1. GaNbC2 [#186]: WC average volume per atom 13.4 Å3/atom
2. indium niobate [#115]: PBEsol (remark: without LO-TO splitting) top zone-centre optical mode 651 cm⁻¹; vs observed: InNbO4 (P2/c): highest zone-centre phonon 817 cm⁻¹ (powder, Raman spectroscopy)
3. CdZnS2 [#115]: LDA computed smallest valence-to-conduction band gap at the same k-point 1.264 eV
4. WReO6, atomically thin sheet, both in-plane lattice constants changed by +4.8%: r2SCAN (remark: doubtful) work function φ 5.84 eV
5. magnesium germanium nitride [#160]: PBE (remark: without LO-TO splitting) top zone-centre optical mode 794 cm⁻¹
6. SnMgSTe [#160], (0001) biaxial strain, ε = -0.5%: r2SCAN+rVV10 a-axis lattice constant 4.079 Å, unit cell dimension c 21.12 Å, mass per unit volume 4.953 g/cm3, average nearest-neighbour interatomic distance 2.790 Å, shortest Te–X distance (X in the first shell) 3.015 Å, longest center-to-vertex distance in the Te coordination polyhedron 3.142 Å
7. WMoS4 [#187], -2% [11-20] uniaxial strain: PBE+D3(BJ) (remark: without LO-TO splitting) top zone-centre optical mode 470 cm⁻¹
8. WMoN2 [P-3m1]: PBE (remark: doubtful: the cells may differ in a second way, such as a distortion that only some of them made, so their differences needn't come from the stated change) average DOS within approximately ±0.4 eV of the Fermi level 0.460 states/eV per atom
9. FeCo2NiB2 [#8]: PET-OMat-S (machine-learned potential) lowest Γ-point phonon frequency excluding acoustic modes (imaginary reported as negative) 124.4 cm⁻¹
10. γ-SnF2 [P41212]: PBEsol computed smallest valence-to-conduction band gap at the same k-point 3.660 eV
11. SnGeO4 [#113]: rigid-ion Morse (force field) modulus of rigidity (Hill average) 139.3 GPa, aggregate Young's modulus Y (VRH) 351.1 GPa, elastic stiffness c11 366.4 GPa, elastic stiffness c12 189.2 GPa, elastic stiffness c13 147.5 GPa, elastic stiffness c33 504.7 GPa
12. Li6SiMoO8 [#6], (001) biaxial strain, ε = +1.5%: PBE longest center-to-vertex distance in the Si coordination polyhedron 1.671 Å, (001) out-of-plane strain -0.930 %
13. tricopper silicide [#187]: PBEsol+D3 computed energy gap 0.00 eV
14. Rh2NiCu2Al5 [#12]: SevenNet-0 (machine-learned potential) modulus of rigidity (Hill average) 32.47 GPa, aggregate Young's modulus Y (VRH) 90.05 GPa
15. CuBiO3 [#167]: PBE mass per unit volume 7.772 g/cm3, average nearest-neighbour interatomic distance 1.968 Å, a-axis lattice constant 5.583 Å, unit cell dimension c 15.22 Å, average nearest-neighbor distance at the 3-coordinate Cu site 1.901 Å
16. Fe3AlH [#221], in the ferromagnetic phase: PBE (remark: doubtful: it includes the strain energy of another functional's geometry) formation energy -0.15 eV per atom